DFT results

At the DFT-PBE level, Cu substituting for Zn in CaZn2Sb2 in P-3m1 (1 in 12) shows a density of electronic states g(E) within roughly 0.4 eV on either side of the Fermi level of 0.122 states/eV per atom.
According to DFT-PBEsol, Mo3RuSi4 in P-6m2 has a theoretical bandgap energy of 0.0 eV.
At the MACE-MPA-0 (machine-learned potential) level, the (110) surface of TiWSi4 in F222 (8.1 Å film) shows a surface energy γ of 2.4 J/m2.
According to hybrid DFT (HSE06), a two-dimensional crystal of Bi2Sb2SeTe5 in P2/m (2-layer) has a theoretical bandgap energy of 0.7 eV.
At the DFT-PBEsol level, a (010) slab of Ca6AuMg in C2/m (slab thickness = 8.7 Å) (remark: doubtful: it includes the strain energy of another functional's geometry) shows a surface energy γ of 0.4 J/m2.
According to mBJ, a neutral Zn monovacancy in Mg3Zn2O5 in C2/m (30-site supercell) has a theoretical width of the largest electronic gap close to EF of 4.241 eV and a theoretical ε(lowest unoccupied) − ε(highest occupied) of 0.298 eV.
According to PET-MAD-S 1.6+D3(BJ) (machine-learned potential), Li3NbS4 in P-43m has a mean atomic volume of 27 A^3/atom.
According to PET-MAD-S 1.6 (machine-learned potential), a neutral Se monovacancy (site 3 of 5) in HfZr4Se10 in R-3m (relative to the pure elements, supercell of 45 atoms) has a defect formation energy of 0.2 eV.
According to DFT-PBE, a (11-20) slab of yttrium orthoaluminate in R-3c (slab thickness = 8.0 Å) has an EA of 2.5 eV.
At the PW91 level, a (0001)-oriented film of FeCo2 (slab thickness ca. 12 Å, Miller indices {111} referred to the underlying cubic lattice) shows a density of electronic states g(E) within roughly 0.2 eV on either side of the Fermi level of 1.192 states/eV per atom, a spin polarization P close to the Fermi level of -71.98 % and a largest local magnetic moment (spin contribution) of 2.479 Bohr magnetons.
At the DFT (r2SCAN) level, a (110) slab of MnFePtCo in P4mm (slab thickness = 6.1 Å) shows an electron work function of 4.7 eV.
At the DFT-PBEsol level, β-silicon carbide shows a mean atomic volume of 10 A^3/atom. In the lab, it shows a volume of 10.35 Å³/atom (diffraction).
According to DFT-PBE, YCd4SbS4 in P4/mmm has a formation energy from the elements of -0.6 eV per atom.
According to DFT-PBEsol, a (010) slab of hafnium silicate in Cmmm (slab thickness = 9.8 Å) has a theoretical lowest direct band-gap energy E_dir of 1.044 eV.
At the MACE-MPA-0 (machine-learned potential) level, Ta2V2CN3 in Fmm2 shows a mean atomic volume of 10 A^3/atom.
At the DFT-PBE level, a (11-20) slab of IrCu in P-6m2 (slab thickness = 4.0 Å) (remark: doubtful: it includes the strain energy of another functional's geometry) shows a surface energy γ of 2.2 J/m2.
At the DFT (r2SCAN) level, Bi substituting for Sn in Cu2ZnSnS4 in I-42m (1 in 4) shows a unit cell dimension a of 5.434 Å, a unit-cell edge length c of 10.90 Å, an average nearest-neighbor distance at the 4-coordinate dopant site of 2.631 Å and a change in cell volume per atom of 1.545 %.
At the PET-OMat-S (machine-learned potential) level, Y3InGa2N6 in Cm shows a formation energy from the elements of -0.8 eV per atom.
According to DFT-PBEsol, Cs4Si2AsP3 in Cm has a hole eff. mass (directional harmonic avg.) of 0.699 m_e and a ΔE_mix vs. Ibam Cs2SiP2 and Ibam Cs2SiAs2 of 1.149 meV per atom.
According to rev-vdW-DF2, Mg3H4O5 in P-3m1 has a unit cell dimension a of 3.099 Å and a unit-cell edge length c of 12.03 Å.
According to DFT-PBE, a (110) slab of CoNi3B2 in Fmm2 (slab thickness = 3.6 Å) has a mean distance to the closest neighbouring atom of 1.944 Å, a distance between the top and bottom atomic planes of the slab of 2.604 Å and a separation of the closest pair of atoms of 1.850 Å.
According to PBE+D3(BJ), a two-dimensional crystal of Bi4Sb2Te9 in Cm (2-layer) has a mean distance to the closest neighbouring atom of 3.058 Å, a thickness between the outermost atoms of 17.70 Å and a mean layer spacing of 10.14 Å.
At the WC level, a (111)-oriented film of rhodium metal (roughly 11 Å in thickness, outermost Rh sites occupied by Ir) shows a density of electronic states g(E) within roughly 0.2 eV on either side of the Fermi level of 1.267 states/eV per atom.
According to HSE06@PBE, the (110) surface of rock-salt PbSe in Fm-3m (8.7 Å film) has a theoretical lowest direct band-gap energy E_dir of 1.566 eV. Experimentally, bulk PbSe (rocksalt, Fm-3m) has a smallest direct gap of 0.29 eV (300 K, direct).